In experiments on CdGa2Te4 (I-4), the volume is 31.32 Å³/atom (diffraction). At the HSE06+D3(BJ) level, CdGa2Te4 (R-3m) shows an atomic volume of 30.0 Å^3/atom.

According to PET-OMat-S (machine-learned potential), Fe7Pd2 (P-31m) has an atomic volume of 12.8 Å^3/atom.

According to GGA-PBEsol, Al2TaV (P4/mmm) has an atomic volume of 15.2 Å^3/atom.

According to BLYP, B2O6SrY (R-3) has an atomic volume of 14.0 Å^3/atom.

According to GGA-PBEsol, BaBrClH (Pm) (+1% (001) biaxial strain) has an atomic volume of 26.1 Å^3/atom.

Measurements on C (P63/mmc) find a volume of 8.82 Å³/atom (diffraction). According to LDA, graphite (C) (P63/mmc) has an atomic volume of 8.6 Å^3/atom.

According to rev-vdW-DF2, CdHgMgSe4Zn (I-4) has an atomic volume of 27.6 Å^3/atom.

At the PET-OMat-S (machine-learned potential) level, As4Li6LuY (C2/m) shows an atomic volume of 17.3 Å^3/atom.

According to HSE, S3SeSnZn2 (Cm) has an atomic volume of 23.8 Å^3/atom.

At the GGA-PBEsol level, Hg3Se3TeZn (Pm) shows an atomic volume of 28.5 Å^3/atom.

According to PET-OMat-S (machine-learned potential), Ag3AuLa2Si4 (C222) has an atomic volume of 19.8 Å^3/atom.

At the r2SCAN+rVV10 level, NbVW (I4mm) shows an atomic volume of 15.5 Å^3/atom.

According to PET-OMAD-S (machine-learned potential), ordered InAs0.4Sb0.6 (Imm2) has an atomic volume of 31.9 Å^3/atom.

At the r²SCAN level, RbO3Br (R3m) shows an atomic volume of 17.9 Å^3/atom.

According to PET-OMat-S (machine-learned potential), BaNb2O6Pb (Fm-3m) (under 7.5 GPa) has an atomic volume of 13.5 Å^3/atom.

At the GGA-PBEsol level, AuBiOTe (Cmme) shows an atomic volume of 21.2 Å^3/atom.